Al2Si2O7 (Fd-3m, #227) by PET-OMat-S (machine-learned potential) => aggregate compressional wave velocity V_P 9.678 km s⁻¹, transverse wave speed c_T in a polycrystalline solid 4.683 km s⁻¹, Debye temperature (elastic) 767.2 K
TaWZr2C4 (R-3m) by GGA-PBEsol => formation enthalpy -0.67 eV/atom
CsCu2P (I41/amd, #141), at 0.5 GPa by HSE => cell parameter a 7.638 Å, lattice parameter c 8.322 Å, crystal density 3.980 g/cm³, average nearest-neighbour interatomic distance 2.546 Å, minimum first-shell distance around Cu 2.175 Å, maximum first-shell bond length around copper 2.175 Å
TiNiZn5 (P4/mmm, #123), +2.4% biaxial strain in the (001) plane by DFT-LDA => electronic DOS in a window of about ±0.2 eV centered on the Fermi energy 0.407 states/eV per atom
CaAgSb (P-6m2, #187) by GGA-PBEsol => lowest ω_opt(Γ) (< 0 if imaginary) -46.77 1/cm
TlHgF3 (Pm-3m, #221) by SevenNet-l3i5 (machine-learned potential) => VRH shear modulus G 9.76 GPa, E_Hill 27.80 GPa, single-crystal elastic constant C11 92.88 GPa, single-crystal elastic constant C12 44.99 GPa, single-crystal elastic constant C44 4.81 GPa, Hill-averaged Poisson ratio 0.424
InGa7Te2Se6 (P3m1, #156), at 4 GPa by rev-vdW-DF2 => volume per atom 24.3 Å3/atom
Nb3Ta5 (P4/mmm, #123), on the lattice of V3Ta5 by GGA-PBEsol => 589 nm reflectivity 56.89 %, n at 589 nm 2.478, n at 193 nm 1.451, extinction coefficient k at 193 nm 3.633
Hf4Ti2SiGe3 (Amm2), +1.2% uniaxial strain along [100] by HSE => electronic DOS in a window of about ±0.2 eV centered on the Fermi energy 0.565 states/eV per atom, ΔE vs. the undeformed cell 1.574 meV per atom, uniaxial tensile stress (negative in compression) 2.256 GPa
C14H6Mn2O6 (P-1, #2), at 3 GPa by PET-OMAD-S+D3(BJ) (machine-learned potential) => volume per atom 9.8 Å3/atom [lab value: C14H6Mn2O6 (P-1) at ambient pressure: volume 12.14 Å³/atom (150 K, diffraction)]
K2FeRuO6 (R3m, #160) by r²SCAN => volume per atom 13.6 Å3/atom
FePd6Pt (P4/mmm, #123) by GGA-PBEsol => electronic DOS in a window of about ±0.2 eV centered on the Fermi energy 1.227 states/eV per atom, spin polarization around the Fermi energy -18.28 %, largest local spin magnetic moment μ_spin 3.255 μ_B, MAE per atom (> 0 for easy axis) 0.059 meV per atom, magnetocrystalline anisotropy energy density (positive for an easy axis) 0.663 MJ/m³, element-resolved orbital moment for the most magnetic element 0.040 μ_B
In5SbAs4 (I4/mmm) by LAK (remark: doubtful: it includes the strain energy of another functional's geometry) => formation enthalpy -0.02 eV/atom
LuNi5 (P6/mmm), +3% uniaxial strain along [0001] by DFT-LDA => electronic DOS in a window of about ±0.2 eV centered on the Fermi energy 1.212 states/eV per atom, spin polarization around the Fermi energy -11.97 %, largest local spin magnetic moment μ_spin 0.215 μ_B
Tl2RbAsF6 (Fm-3m, #225), on the lattice of Cs2RbAsF6 by HSE => computed minimum direct band gap 3.932 eV, median of the optical transition energies 9.044 eV
Pb2Mg2SSe3 (P4mm, #99), +3% biaxial strain in the (110) plane by GGA-PBEsol => directional harmonic mean hole mass ⟨1/m_h*⟩⁻¹ 0.244 m_e, ΔE vs. the undeformed cell 15.64 meV per atom, average of the two in-plane principal stresses (tension taken as positive) 3.171 GPa
YScTl2Se4 (P1) by r²SCAN => formation enthalpy -1.54 eV/atom
Fe5Sn (P-3m1, #164), -3% biaxial strain in the (0001) plane by PET-OMat-S (machine-learned potential) => ΔE vs. the undeformed cell 21.19 meV per atom, average of the two in-plane principal stresses (tension taken as positive) -8.885 GPa
PtAu4In (P-6m2, #187) by GGA-PBEsol => volume per atom 17.4 Å3/atom
C14H8Se2 (P21/c) by PBEsol+D3(BJ) (remark: doubtful) => directional harmonic mean hole mass ⟨1/m_h*⟩⁻¹ 3.590 m_e
phenanthrene (C14H10), at 1.5 GPa by r2SCAN+D3(BJ) => lowest ω_opt(Γ) (< 0 if imaginary) 36.63 1/cm
Cs2NaFeBr6 (Fm-3m) by M06-SX (remark: not the ground state) => largest local spin magnetic moment μ_spin 4.112 μ_B
In2GaAl2N5 (I-4m2) by r²SCAN => volume per atom 12.5 Å3/atom
C8H2Cl4O4 (C2/m, #12) by HSE06+D3 => volume per atom 15.3 Å3/atom
Hf2TlC (P63/mmc, #194), -3% uniaxial strain along [0001] by v2-sregTM => electronic DOS in a window of about ±0.2 eV centered on the Fermi energy 0.254 states/eV per atom
ε-Ti2N, -3% uniaxial strain along [001] by AM05 => volume per atom 11.8 Å3/atom [lab value: unstrained Ti2N (P42/mnm): volume 12.37 Å³/atom (diffraction)]
Co5PtCu (I4mm), +1.5% shear strain between [110] and [001] by CHGNet 0.3.0 (machine-learned potential) => ΔE vs. the undeformed cell 0.761 meV per atom, shearing stress (τ) 1.363 GPa
Sc2MnCuSi4 (Amm2, #38), +2.4% biaxial strain in the (001) plane, other dimensions held by r²SCAN => average nearest-neighbour interatomic distance 2.497 Å, minimum first-shell distance around Si 2.388 Å, maximum first-shell bond length around silicon 3.090 Å
UBi2O6 (P-3m1, #164), +1.5% biaxial strain in the (0001) plane, other dimensions held by GGA-PBEsol => ΔE vs. the undeformed cell 6.858 meV per atom, average of the two in-plane principal stresses (tension taken as positive) 5.169 GPa
SeO3 (P-421c), at 2 GPa by HSEsol => computed band gap 4.20 eV
Pb2CN2Cl2 (C2/m, #12) by GGA-PBEsol => directional harmonic mean hole mass ⟨1/m_h*⟩⁻¹ 0.613 m_e, VRH shear modulus G 15.00 GPa, E_Hill 40.24 GPa, Hill-averaged Poisson ratio 0.341, aggregate compressional wave velocity V_P 3.224 km s⁻¹
Ni2Te (Cmcm, #63) by rVV10 => electronic DOS in a window of about ±0.2 eV centered on the Fermi energy 1.228 states/eV per atom